Simulation summary

We ran PBE on In5P3Sb2(11-20) surface (space group No. 160) (film thickness 6.5 Å) and found that its electron affinity χ is 4.40 eV. When a 2D sheet of SnPb3S2Se2 is calculated with HSE06 (remark: doubtful), the electron affinity χ is 2.61 eV. We ran rev-vdW-DF2 on a 2D sheet of W2MoS6 (space group No. 8) (1-layer) and found that its electron affinity χ is 4.11 eV. We ran LDA on a 2D sheet of Ga2TeSe (space group No. 164) (2L) (remark: doubtful) and found that its electron affinity χ is 4.75 eV. We ran PBE on a (001) film of FeS2 (about 8 Å thick, with Te for the outermost S) and found that its electron affinity χ is 4.03 eV. When the (100) surface of Y4SeSTe4 (space group Imm2) (6.7 Å film) is calculated with LDA, the electron affinity χ is 3.86 eV. We ran r2SCAN on LaBC(100) surface (space group No. 107) (film thickness 8.0 Å) and found that its electron affinity χ is 1.34 eV. When NaAgO(110) surface (space group No. 216) (film thickness 6.0 Å) is calculated with RPBE, the electron affinity χ is 3.24 eV. We ran PBE on ZnO(10-10) surface (film thickness 11.4 Å) and found that its electron affinity χ is 4.89 eV. When it is measured, the electron affinity is 4.6 eV ((10-10) face). We ran HSE06@PBE on a sheet of BiSbTe3 (space group C2/m) (2 layers) and found that its electron affinity χ is 4.21 eV. We ran PBE on Y2O3(0001) surface (space group No. 167) (film thickness 7.6 Å) and found that its electron affinity χ is 1.38 eV. Experiment gives Y2O3 (Ia-3) an electron affinity of 1.84 eV. When a sheet of PbSn3O4 (space group Pmm2) (2 layers) is calculated with r2SCAN+rVV10 (remark: doubtful), the electron affinity χ is 3.94 eV.